According to Boltzmann equation in r2SCAN+rVV10, with Se's mass set to 135.8, cubic ordered Mg0.25Cd0.75Se (P-43m, no. 215) (temperature: 300, mass of: Se, mass: 135.8) has an average lattice thermal conductivity at 300 K (BTE, r2SCAN) with the atomic mass of one element changed of 4.69 W/(m K), a maximum directional κ_L at 300 K from the r2SCAN phonon Boltzmann transport equation with one element's mass modified of 4.69 W/(m K), a r2SCAN BTE phonon thermal conductivity κ_ph in the direction of poorest heat conduction at 300 K, with one element assigned a different mass of 4.69 W/(m K), a ratio of maximum to minimum directional lattice thermal conductivity at 300 K from the Boltzmann transport equation with r2SCAN and an altered atomic mass for one element of 1.00, an orientationally averaged lattice thermal conductivity κ_l at 300 K with monoisotopic elements and mass substitution on one species (Peierls–Boltzmann equation, r2SCAN) of 4.77 W/(m K) and a mean relative phonon linewidth at 300 K (BTE, r2SCAN, one element's mass changed) of 1.60 %.

At the r2SCAN meta-GGA level, ErNiAl4 (Cmcm) shows a hyperbolic bandwidth of 0.00 eV, a chroma of 1, a L* value of 80, a redness (a*) of -1, a color coordinate b* of -1 and a smallest eigenvalue of the plasma frequency tensor of 2.86 eV.

At the r2SCAN meta-GGA level, the (001) facet of monoclinic Hf2TiO6 (P21/c, no. 14) shows a specific surface energy of 1.4 J/m^2.

According to the Boltzmann equation for a metal (r2SCAN, scaled by Ziman's formula, with PBEsol's spin-orbit correction), Zr3PbN (Cmcm) has a r2SCAN Ziman electron-phonon resistivity at 77 K, SOC-corrected where applicable of 7.56 uOhm cm.

At the r2SCAN+rVV10 level, tetragonal Li2BaTe2 (I4/mmm, no. 139) shows a calculated Kane energy parameter of the lowest vertical band-to-band transition of 0.00 eV.

According to r2SCAN meta-GGA, monoclinic palladium diselenide has a cell volume per atom of 21 Å3/atom. As measured, PdSe2 (Pbca) has a volume of 21.20 Å³/atom (diffraction).

According to r2SCAN meta-GGA, cubic Mg3MnRh4 (Im-3m, no. 229) has a modulus of rigidity of 76 GPa and a Young's modulus of 193 GPa.

According to r2SCAN with independent particles and G0W0's gap, monoclinic Al2Si2O7 (C2/c, no. 15) (gap: G0W0, wavelength: 308, thickness: 500) has a variation of the optical absorption onset with polarisation of 0.32 eV, a linear absorption coefficient at a wavelength of 308 nm of 0.00 per μm, a maximum theoretical power conversion efficiency (PCE) of a solar absorber layer 500 nm thick of 0.0 %, an ε_∞ (IPA) of 2.44 and an Abbe number of 113.6.